DFT results

wurtzite MgO in P63mc, (10-10) surface, 8.6 Å film by PET-OMAD-S (machine-learned potential) → surface energy 1.40 J/m²; vs observed: MgO (Fm-3m): mean surface energy 1 J/m² (298 K, in vacuum or inert gas)
monoclinic NbSnS4 in #12, 2D sheet, 2-layer by PBE+D3(BJ) → mean distance to the nearest neighbour 2.475 Å, height between the outermost atoms 8.593 Å, mean spacing of the layers 5.635 Å
rhombohedral NaLiMgC2O6 in #146 by DFT-PBE → static dielectric constant 7.6
FeSn2 in I4/mcm, (101) surface, 10.2 Å film by DFT (LDA) (remark: not the ground state) → density of states within about 0.2 eV of the Fermi level 0.746 states/eV per atom, spin polarisation near the Fermi level -37.82 %, largest spin moment on one atom 1.898 μB
trigonal ordered In0.25Ga0.75As0.5Sb0.5 in #156 by DFT-PBE → volume 28.4 Å³ per atom
tetragonal ordered Hf0.5Ti0.5O2(100) surface in #113, 9.4 Å slab by DFT-PBEsol → ionization energy 7.56 eV
orthorhombic ordered W0.8Mo0.2N in #38 by r²SCAN+SOC → density of states within about 0.4 eV of the Fermi level 0.516 states/eV per atom
B1 InN, neutral vacant indium site (Va_In), 32 atoms per supercell by revPBE (remark: doubtful) → density of states within about 0.4 eV of the Fermi level 0.377 states/eV per atom
beta-Ga2O3(100) surface, 6.0 Å slab by optB88-vdW → electron affinity 5.11 eV; vs observed: electron affinity 4 eV (single crystal, (100) face, photoemission spectroscopy)
ThB6 in Pm-3m, (311) surface, 6.2 Å film by DFT-PBEsol → density of states within about 0.2 eV of the Fermi level 0.314 states/eV per atom
tetragonal NiIrGe in #129, cobalt-for-nickel substitution (Co_Ni), x_Co = 25% by DFT-PBEsol → spin polarisation near the Fermi level -13.01 %, net spin moment of the cell 1.623 μB, largest spin moment on one atom 0.983 μB
LiGaO2 in P41212 by PBEsol+D3(BJ) → theoretical band gap 3.33 eV; vs observed: LiGaO2 (Pna21): band gap 5.6 eV (powder, optical band gap)